Computed values

[DD-RSH-CAM] chalcopyrite CuBSe2 (I-42d): calculated band gap Eg = 2.63 eV
[LDA] Sc4AsPSe2 (P2/m, #10) (remark: doubtful: it includes the strain energy of another functional's geometry): excess enthalpy over a mechanical mixture of R-3m Sc2AsSe and R-3m Sc2PSe = 2.172 meV atom⁻¹
[PET-OMat-S (machine-learned potential)] Au3AgBi2In2 (Pmmm, #47) (remark: doubtful: the cell and its end members may not have kept one structure): excess enthalpy over a mechanical mixture of Pmmm Au3Ag3In2 and Pmmm Au3Bi3In2 = 35.22 meV atom⁻¹
[HSE12] Ni5Al3 (Cmmm, #65): mean density of states in a window of roughly ±0.4 eV centred on EF = 0.260 states/eV per atom
[HSE06] CsYCdBr6 (P312), (11-20) surface, 14.3 Å film: calculated band gap Eg = 4.34 eV
[HSE06] ZrRhAu (I4mm), Cu substituting for Rh, 1 in 9 (remark: doubtful: it includes the strain energy of another functional's geometry): substitution energy E_sub = 0.52 eV
[r2SCAN+D3(BJ)] As3Se4 (R-3m): mean density of states in a window of roughly ±0.2 eV centred on EF = 0.426 states/eV per atom
[r2SCAN+rVV10] Ti2CoPd (Cmmm): mean density of states in a window of roughly ±0.4 eV centred on EF = 1.099 states/eV per atom
[r2SCAN] La3Pt3P2 (Cmcm, #63): atomic volume = 22.7 Å³ per atom
[HSE12] (100)-oriented Ag2CdSiS4 surface (I-42m, #121), 11.0 Å slab: calculated band gap Eg = 2.34 eV [expt.: bulk Ag2CdSiS4 (Pmn21): band gap = 2.56 eV (powder, diffuse reflectance)]
[WC] Co2CuAgAl4 (C222, #21): heat of formation = -0.32 eV per atom
[HSE06] (11-20)-oriented Ti2N surface (P-31m, #162), 10.2 Å slab: calculated band gap Eg = 0.00 eV
[MACE-MPA-0 (machine-learned potential)] CaTl3 (Pm-3m, #221): atomic volume = 29.0 Å³ per atom [expt.: volume = 27.54 Å³/atom (diffraction)]
[HSEsol] B2 VRu (Pm-3m), Mo substituting for Ru, 1 in 16: mean density of states in a window of roughly ±0.4 eV centred on EF = 0.723 states/eV per atom
[rVV10] ordered PtSe1.5Te0.5 (P21/m, #11), 2D slab, 2-layer: cleavage energy = 0.63 J m⁻²
[PBEsol] (110)-oriented LiMnF4 surface (P21/c, #14), 8.5 Å slab: calculated band gap Eg = 1.13 eV
[HSE12s+SOC] (110)-oriented TiNi2Sn surface (Fm-3m, #225), 6.4 Å slab: mean density of states in a window of roughly ±0.2 eV centred on EF = 0.569 states/eV per atom
[r2SCAN] Cs2InBiI6 (R-3): atomic volume = 49.4 Å³ per atom
[r2SCAN] In4Ga3P6As (R3m, #160), Si_P (site 1 of 6), substitution level 1/18: a-axis length = 4.054 Å, c-axis length = 70.17 Å, mean dopant–neighbour distance over the 4 closest atoms = 2.464 Å, volumetric strain based on volume per atom = 0.206 %
[r2SCAN] Zr3As2, slab cut parallel to the (001) plane, ~10 Å thick: mean density of states in a window of roughly ±0.2 eV centred on EF = 0.702 states/eV per atom
[r2SCAN] InTe (I4/mcm), Er substituting for In (4-fold site), 1 in 16: substitution energy E_sub = -2.53 eV
[PET-OMAD-S (machine-learned potential)] TaP (I41md, #109): heat of formation = -1.03 eV per atom
[HSE06] Mo2C (P-31m, #162), Co_Mo, substitution level 1/18: substitution energy E_sub = 1.63 eV
[HSEsol] Y6AlSb2 (P-62m, #189): calculated band gap Eg = 0.00 eV